the reactant complex of the gas-phase abstraction Co(acac)2 + Cl → Co(CH3C(O)CHC(CH2)O)(acac) + HCl, quintet; acac: acetylacetonate | ωB97X-D3(BJ) | entropy at 298 K and 1 bar relative to the separated reactants: -119.8 J/(mol K) | Co-Cl distance (additional bond between the two reactants): 2.14 Å | Co-Cl Mayer bond order (additional bond between the two reactants): 1.05 | total Hirshfeld charge on the first reactant's atoms: 0.24 e | net spin population on the first reactant's atoms: 3.68
amorphous ternary oxide containing gallium and zinc in a mole ratio of 5 to 1, Zn atom (bonded to 5 O; to 4 O without the defect; 3.28 Å from the defect) at interstitial H (charge -1; as H on metal; nearest metals Ga at 1.5 Å, Ga at 2.4 Å, Ga at 2.6 Å, Ga at 3.0 Å and Ga at 3.1 Å) | LAK on r2SCAN geometries (remark: such values missed their lab check; a learned potential made the glass; usually not the lowest form at this charge) | quadrupole coupling C_Q of ⁶⁷Zn: 13.6 MHz
Mg-substituted BeO in the layered hexagonal phase, kept flat, with Mg at 25% cation-site occupancy, zero stress, one Be₃₆Mg₁₂O₄₈ special quasirandom structure (SQS) | DFT-PBEsol (remark: not checked against measurements) | energy relative to the wurtzite phase: 233.8 meV per formula unit
ordered Hf₀.₅Zr₀.₅O₂ (No. 7), yttrium on the zirconium site, polar orthorhombic phase, Hf and Zr in alternate (001) planes, charge +1, spin 1, about C1 symmetry, nucleus: O with 2 Zr at 2.07 to 2.15 Å and 1 Hf at 2.16 Å, 2.58 Å from the atom with the most spin | r2SCAN on HSE06 geometries (remark: a lower, rearranged state exists; the sign means little, as η is near 1) | quadrupole coupling eQVzz/h of ¹⁷O: 1.04 MHz
α-cristobalite SiO₂(101) surface with 4.9 single silanol groups per nm², band of the Si-O stretch of O bonded to La and Si (mixed with the antisymmetric Si-O stretch of O bonded to La and two Si; one mode per cell) at the reacting site before the step La-O-H* + Hf(NMe2)4 → La-O-Hf(NMe2)3* + HNMe2 (earlier: LaCp3 binds at O-H and loses Cp as CpH, then H2O replaces the grafted group's Cp with OH, releasing CpH (twice)), cell area 1.6 nm² | rev-vdW-DF2 (remark: not checked against measurements; other bonds also changed, which the equation doesn't show) | infrared intensity (per cell, field normal to the surface): 48 km/mol
cubic boron arsenide (No. 216), zinc on the boron site, ground-state structure at each charge state q | DFT-HSE06 (remark: not checked against measurements) | lowest principal value of the elastic dipole (positive if it expands the crystal) (charge 0): 7.9 eV | middle principal value of the elastic dipole (positive if it expands the crystal) (charge 0): 16.0 eV | highest principal value of the elastic dipole (positive if it expands the crystal) (charge 0): 16.0 eV
amorphous In-Ga-Zn oxide (In:Ga:Zn = 2:3:1), metal with a share of the trapped electrons at interstitial H (charge -1; with two electrons trapped on metals) | DFT-r2SCAN (remark: such values missed their lab check, which had only other elements; a learned potential made the glass; some sites may ionize in a larger cell; some sites aren't minima in HSE06; some sites include a lasting rearrangement of the glass; most sites are probably less stable than at charge +1) | size of the quadrupole coupling C_Q of ¹¹⁵In (mean over the 4 sites where it's bonded to 5 O): 246 MHz
orthorhombic CaAg₂ (No. 74) | RPBE | lattice constant a: 4.8135 Å | lattice constant b: 7.4494 Å | lattice constant c: 8.3482 Å; vs experiment: a = 4.68, b = 7.26, c = 8.14 Å (diffraction, on the paper's own axes)
N_O in amorphous In-Zn oxide (In:Zn = 5:1), O site, first coordination shell in the undefected structure: 3 In at 2.05, 2.09, 2.09 Å | HISS (remark: a learned potential made the glass; not checked against measurements, and a related check on crystals missed; one site in one model; may include the glass's own relaxation; includes a lasting rearrangement of the glass) | transition level below conduction band (+1/-1): 0.83 eV | transition level above valence band (+1/-1): 1.80 eV
In-Ga-Zn oxide (amorphous, 1:2:1 metal atomic ratio), O atom (bonded to 3 In and 1 Ga; 3.75 Å from the defect) at an O vacancy (charge +2; the missing O was bonded to 1 In, 2 Ga and 1 Zn; nearest metals In at 2.2 Å, Ga at 2.3 Å, Ga at 2.3 Å, Zn at 2.4 Å and Ga at 3.2 Å) | DFT-r2SCAN (remark: such values missed their lab check; a learned potential made the glass; includes a lasting rearrangement of the glass; the sign means little, as η is near 1) | quadrupole coupling C_Q of ¹⁷O: 2.83 MHz | field-gradient asymmetry η: 0.98
aqueous In-As scission with H₂SO₄ as the etching species (In(OH)₂(H₂O)-AsH₂ cluster for InAs), 3 more waters included explicitly, 1 mol dm⁻³ etchant with its components already associated, metal first takes up the new ligand | LC-ωPBE-D3(BJ)/SMD//B3LYP-D4 (remark: this method missed its lab check; the metal has fewer neighbors than in many solids, so may react far more easily than its film; the metal may hold too few waters; ωB97M-V's barriers on metals are below measured ones) | log10 of the Eyring rate per bond in s⁻¹ (25 °C, 1 mol/L of preassociated etchant): -0.5
splitting of H₂* into 2 H* on CoSi(100) terminated by both Co and Si, with H precoverage of 17.9 per nm², surface cell area 1.17 nm² | rev-vdW-DF2 (remark: not checked against measurements) | reaction energy (each species adsorbed separately): 0.03 eV
clean GaAs(110), reaction PH3(g) → PH2* + H* (dissociative adsorption; PH2 goes to the In atom and H to the As atom) at two bonded surface atoms (bare In and bare As), 1.35 nm² cell | ωB97M-V//r2SCAN+rVV10 (remark: not checked against measurements) | reaction energy (from the separated reactants to the product): -0.51 eV
a Si vacancy near the interface of SiO2 on Si(111), 0.7 Å into the Si from interface 2, at a site bonded to 1 O + 3 Si | DFT-HSE06 (remark: one site in one model; shallow levels aren't counted) | stable charge with the Fermi level at the VBM of Si: 0.00 e | stable charge with the Fermi level at the CBM of Si: -1 e
monoclinic zirconia (No. 14), defect pair of magnesium on the zirconium site and an oxygen-site vacancy, charge -1, spin 1/2, on the O site with 3 Zr at a mean 2.09 Å, about C1 symmetry, nucleus: O with 4 Zr at 2.12 to 2.27 Å, 4.95 Å from the atom with the most spin | DFT-HSE06 (remark: the sign means little, as η is near 1) | quadrupole coupling eQVzz/h of ¹⁷O: -0.72 MHz | field-gradient asymmetry η: 0.91
beta-gallium oxide, interstitial carbon atom, defect charge of +4 | DFT-HSE06 (remark: rough, as a distortion around the defect is nearly unstable) | on-site force constant of C (softest direction): 22.6 eV/Å² | on-site force constant of C (intermediate direction): 63.2 eV/Å² | on-site force constant of C (stiffest direction): 85.7 eV/Å²
single Au atom adsorbed on Al(111) at a biaxial strain of −3% | RPBE (remark: not checked against measurements) | hopping diffusion barrier in the easiest direction: 0.114 eV | barrier for exchange with a surface atom: 0.560 eV
product complex (PC) for WH₃Br₂ + H₂ → WH₄Br + HBr (protolysis, gas phase), spin multiplicity 2 | ωB97X-D3(BJ) | H-Br distance (bond that the reaction forms): 1.43 Å | H-Br Mayer bond order (bond that the reaction forms): 0.95
substrate-free ZrO₂ film with a thickness of 6 cation layers, cut parallel to the (111) plane of the polar Pca21 crystal, P along c, +P face capped with 1 OH⁻ and −P face with 1 H⁺, 2 Gd substituting Zr plus 1 O vacancy per 46 Å² cell, dopants in the top cation layer of the −P face | PBEsol on r2SCAN+rVV10 geometries (remark: not checked against measurements; includes a lasting rearrangement of the host; sensitive to the arrangement of H) | change on doping in the vacuum-level step (polarization's positive face minus polarization's negative face): 0.68 eV
zinc-blende gallium antimonide, silicon on the antimony site, defect charge of -1 | r2SCAN + T-matrix (remark: not checked against measurements; the defect's scattering is probably a little low; a charged defect's resonance can depend on the cell's size) | lowest resonant phonon-scattering frequency (sharp or broad, from the scattering phase shifts): 2.7 THz
isolated W adatom on Pt(111) covered with 0.25 ML of C | DFT-PBEsol (remark: the same calculation in r2SCAN+rVV10 missed its lab check on metal adatoms; the added element's arrangement is assumed) | adsorption energy from the free atom (negative if bound): -7.072 eV
cubic ordered Mg₀.₂₅Zn₀.₇₅Se (No. 215), scandium on the magnesium site, chemically ordered alloy, growth conditions giving the lowest formation energy, Δμ(Sc) = -2.4 eV, Δμ(Mg) = -1.24 eV with respect to elemental Sc and Mg | r2SCAN with HSE06 band edges + a polaron self-interaction correction (remark: not checked against measurements) | formation energy with Fermi level at valence band top (charge 0): 1.55 eV
Mg_i in amorphous Ru₃₇Ta₃₇N₂₆, largest interstitial voids as initial sites, relaxed, arithmetic mean over sites | PBEsol on r2SCAN geometries (remark: not checked against measurements; a learned potential made the glass) | solution energy (against bulk Mg): 0.52 eV
bare (111)-oriented Ir, band of the twist of CH2 bonded to two C (mixed with the wag of CH2 bonded to C and Ir; the higher in wavenumber of 2 such; one mode per cell) at the reacting site after the step Ru(EtCp)2 → C14H17Ru* + H* (Ru(EtCp)2 dissociates at a C-H bond of an ethyl's CH3), cell area 1.0 nm² | r2SCAN+rVV10 (remark: not checked against measurements; the product may have lower forms) | infrared intensity (per cell, field normal to the surface): 0.9 km/mol